{"compound": "MgZr3N", "space_group": "Pm-3m", "method": "HISS+SOC", "electronic density of states near the Fermi level (within about 0.2 eV) [states/eV per atom]": 0.415}
{"compound": "Ti3In", "space_group": "I4/mmm", "method": "vdW-DF", "remark": "doubtful: it includes the strain energy of another functional's geometry", "formation energy per atom [eV atom⁻¹]": -0.06}
{"compound": "vanadium diboride", "space_group": "R-3m, No. 166", "method": "r2SCAN-L", "electronic density of states near the Fermi level (within about 0.2 eV) [states/eV per atom]": 0.205}
{"compound": "V3Si2", "space_group": "P4/mbm, No. 127", "method": "PBEsol", "electronic density of states near the Fermi level (within about 0.2 eV) [states/eV per atom]": 0.902}
{"compound": "211 MAX phase vanadium aluminum carbide", "system": "(11-20)-plane biaxial strain: -1.5%, cell clamped out of plane", "method": "r²SCAN", "lowest zone-center optical phonon frequency (negative if imaginary) [cm⁻¹]": 117.9}
{"compound": "Ta3Fe3Ni3AlGa2", "space_group": "Imm2, No. 44", "method": "HSE06", "electronic density of states near the Fermi level (within about 0.4 eV) [states/eV per atom]": 0.199, "spin polarization near EF [%]": 41.46, "largest atomic spin magnetic moment [μ_B]": 1.756}
{"compound": "Sr2Ni2In3Sn3", "space_group": "C2, No. 5", "method": "HSEsol", "theoretical electronic band gap [eV]": 0.00}
{"compound": "Pd6Cu2AgZn3", "space_group": "P-1, No. 2", "method": "PET-MAD-S 1.6 (machine-learned potential)", "cell volume per atom [Å3/atom]": 14.2}
{"compound": "ordered Sc0.5Al0.5BN2", "space_group": "Pm, No. 6", "method": "AM05", "theoretical electronic band gap [eV]": 2.17}
{"compound": "AlGaSnI6", "space_group": "R3, No. 146", "method": "PBEsol+D3(BJ)", "remark": "doubtful: it includes the strain energy of another functional's geometry", "formation energy per atom [eV atom⁻¹]": -0.83}
{"compound": "NbSi4C5", "space_group": "I-4, No. 82", "method": "HSE06", "remark": "without LO-TO splitting", "maximum zone-center phonon frequency (no LO-TO splitting) [cm⁻¹]": 804}
{"compound": "β1-Cu3Al", "system": "uniaxially strained by -1% along [001]", "method": "PET-OMAD-S (machine-learned potential)", "cell volume per atom [Å3/atom]": 12.0}
{"compound": "BaCaBiH", "space_group": "P-6m2, No. 187", "method": "r2SCAN-L", "formation energy per atom [eV atom⁻¹]": -0.86}
{"compound": "CdY2Ag", "space_group": "P4/mmm, No. 123", "system": "keeping the MgY2Ag lattice", "method": "LDA+SOC", "electronic density of states near the Fermi level (within about 0.2 eV) [states/eV per atom]": 1.036, "average band velocity magnitude at EF [10⁵ m/s]": 2.725}
{"compound": "CaYCo2Ge2", "space_group": "C2/m", "method": "PET-OMat-S (machine-learned potential)", "remark": "doubtful: it relaxed to a cell whose proportions differ from the given one's by over 8%", "cell volume per atom [Å3/atom]": 19.3}
{"compound": "delafossite copper indium oxide", "system": "uniaxially strained by -1.5% along [11-20]", "measured": "unstrained CuInO2 (3-layer polytype, R-3m): highest zone-centre phonon = 678 cm⁻¹ (powder, Raman)", "method": "HISS", "remark": "without LO-TO splitting", "maximum zone-center phonon frequency (no LO-TO splitting) [cm⁻¹]": 707}
{"compound": "HfCuSn", "space_group": "P6_3mc, No. 186", "method": "mBEEF", "formation energy per atom [eV atom⁻¹]": -0.35}
{"compound": "ZnAu", "space_group": "R-3m, No. 166", "system": "(2,2) superlattice", "method": "PBEsol", "electronic density of states near the Fermi level (within about 0.4 eV) [states/eV per atom]": 0.299, "intraband plasma frequency ωp (isotropic average) [eV]": 8.012, "ab-plane unscreened plasma frequency [eV]": 8.400, "intraband plasma frequency ωp (E ∥ c) [eV]": 7.173, "ρ × λ (directional average) [10⁻¹⁶ Ω m²]": 9.095, "product of resistivity and electron mean free path in the ab plane [10⁻¹⁶ Ω m²]": 8.017}
{"compound": "B3PAsSb", "space_group": "Cm, No. 8", "method": "r²SCAN", "lowest zone-center optical phonon frequency (negative if imaginary) [cm⁻¹]": 155.3, "lattice thermal conductivity at 300 K, averaged over x, y and z [W m⁻¹ K⁻¹]": 152.3, "average lattice thermal conductivity of the isotopically pure crystal at 300 K [W m⁻¹ K⁻¹]": 176.0}
{"compound": "Zn5CdS2Se4", "space_group": "P1, No. 1", "method": "r²SCAN", "lowest zone-center optical phonon frequency (negative if imaginary) [cm⁻¹]": 52.49}
{"compound": "Cd2BiSbO6", "space_group": "R-3, No. 148", "method": "HSE06", "theoretical lowest direct band-gap energy E_dir [eV]": 3.125}
{"compound": "Mo5W3", "space_group": "Cmmm", "method": "PBEsol", "electronic density of states near the Fermi level (within about 0.2 eV) [states/eV per atom]": 0.510}
{"compound": "ZnIn2ZrN4", "space_group": "I-4, No. 82", "method": "SevenNet-0+D3(BJ) (machine-learned potential)", "cell volume per atom [Å3/atom]": 14.8}
{"compound": "CaLa2GeO", "space_group": "P4/mmm, No. 123", "method": "SevenNet-l3i5 (machine-learned potential)", "Hill-averaged shear modulus GH [GPa]": 24.13, "isotropic Young's modulus in the Voigt–Reuss–Hill (VRH) scheme [GPa]": 63.84, "elastic tensor component C11 [GPa]": 94.04, "elastic tensor component C12 [GPa]": 41.80, "elastic tensor component C13 [GPa]": 40.89, "elastic tensor component C33 [GPa]": 105.9}